Simulation summary

Fe₃Pt (P4/mmm, no. 123), same cell size and shape as MnFe₃ by GGA-PBEsol -> density of states N(E) averaged over approximately EF ± 0.2 eV 1.303 states/eV per atom, mean magnitude of the group velocity on the Fermi surface 2.496 10⁵ m/s, spin polarization near the Fermi level -15.34 %, maximum site-projected spin moment 2.106 μ_B; vs experiment: unstrained Fe3Pt (Pm-3m): ordered moment = 2.7 μB (for Fe)
In2AlGaO6 (R3), -1% biaxial strain in the (0001) plane by GGA-PBE -> electron effective mass m* 0.22 m_e
NaCl-type SbSc by GGA-PBE -> lattice parameter a 5.891 Å, density 5.418 g cm⁻³, average nearest-neighbour interatomic distance 2.945 Å; vs experiment: a = 5.859 Å (diffraction)
B₄CoFe₃ (Pm, no. 6), +3% [010] uniaxial strain by RPBE -> net spin moment 0.43 Bohr magnetons per atom
CdMg₃O₄ (Pm3̄m, no. 221) by MACE-MPA-0 (machine-learned potential) -> volume per atom 11.0 Å³ per atom
wurtzite CdS (P6₃mc, no. 186) by SevenNet-0+D3(BJ) (machine-learned potential) -> incompressibility 59 GPa; vs experiment: bulk modulus = 64.3 GPa
CdCl2-type Cl₂Ni, under biaxial strain of -4.5% in the (0001) plane, other dimensions fixed by PBE+D3(BJ) -> calculated band-gap energy 0.80 eV; vs experiment: unstrained Cl2Ni (R-3m): band gap = 4.7 eV
In₄SSe₂Te (P3m1, no. 156) by PBE+D3(BJ) -> volume per atom 30.1 Å³ per atom
Ba₃GeTe₄ (Pm3̄m, no. 221) by RPBE -> incompressibility 30 GPa
Ag₂NbO₆Ta (R3, no. 146), at a pressure of 6 GPa by GGA-PBEsol -> calculated Eg (direct) 1.461 eV
HfN₂Zr (P4/mmm, no. 123) by GGA-PBEsol -> density of states N(E) averaged over approximately EF ± 0.2 eV 0.307 states/eV per atom, mean magnitude of the group velocity on the Fermi surface 10.16 10⁵ m/s, isotropic shear modulus μ (Hill approximation) 164.4 GPa, VRH Young's modulus 411.8 GPa, elastic constant C11 488.9 GPa, elastic constant C12 238.2 GPa
α-CsCrCl3 (P63/mmc), spins ferromagnetic by DFT-LDA -> net spin moment 0.80 Bohr magnetons per atom
zinc blende GeSn, at a pressure of 1.5 GPa by GGA-PBE -> lattice parameter a 6.146 Å, density 5.474 g cm⁻³, average nearest-neighbour interatomic distance 2.661 Å, smallest first-neighbour distance of tin 2.661 Å, maximum distance from Sn to its first-shell neighbors 2.661 Å, volume strain εV -3.082 %
CSiTi₂ (R3̄m, no. 166), -0.75% equibiaxial strain in (101̄0) by GGA-PBEsol -> lattice parameter a 3.030 Å, c-axis length 19.14 Å, density 4.473 g cm⁻³, average nearest-neighbour interatomic distance 2.238 Å, smallest first-neighbour distance of carbon 2.092 Å, maximum distance from C to its first-shell neighbors 2.102 Å
S₂W, 2D sheet by GGA-PBE -> electron affinity χ 3.89 eV
Hg₃Mg₅ (P6₃/mcm, no. 193), applied [11̄00]–[112̄0] shear of +4.5% by PET-MAD-S 1.6 (machine-learned potential) -> energy difference ΔE with respect to the unstrained lattice 3.581 meV atom⁻¹, shearing stress (τ) 1.143 GPa
CuS₂Zn (P3m1, no. 156), +2% equibiaxial strain in (0001) by GGA-PBEsol -> calculated band-gap energy 0.00 eV
Cl₄GePb (R3̄m, no. 166) by GGA-PBEsol -> electron effective mass m* 0.48 m_e
BaCaO₆Ti₂ (Imm2, no. 44), -3% [100] uniaxial strain by GGA-PBE -> lattice parameter a 5.460 Å, unit-cell parameter b 7.917 Å, c-axis length 5.763 Å, density 4.921 g cm⁻³, average nearest-neighbour interatomic distance 2.019 Å, smallest first-neighbour distance of titanium 1.847 Å
Al₄AsP₃ (Cm, no. 8), -2.4% [010] uniaxial strain by r²SCAN -> volume per atom 20.8 Å³ per atom
Pd₂Se₃Te (P2₁, no. 4), -1.5% equibiaxial strain in (010) by GGA-PBEsol -> maximum distance from Pd to its first-shell neighbors 2.683 Å, ε⊥ (normal to the (010) plane) 1.974 %
BInN₂ (P3m1, no. 156) by HSE06@PBE -> calculated Eg (direct) 1.893 eV
InAl5N6 (Cm) by revTPSS (remark: doubtful) -> hole effective mass (harmonic mean over directions) 0.952 m_e
O₃Sc₂ (Ia3̄, no. 206), same cell size and shape as Lu₂O₃ by PBE0 -> calculated Eg (direct) 6.263 eV; vs experiment: unstrained O3Sc2 (Ia-3): band gap = 6.3 eV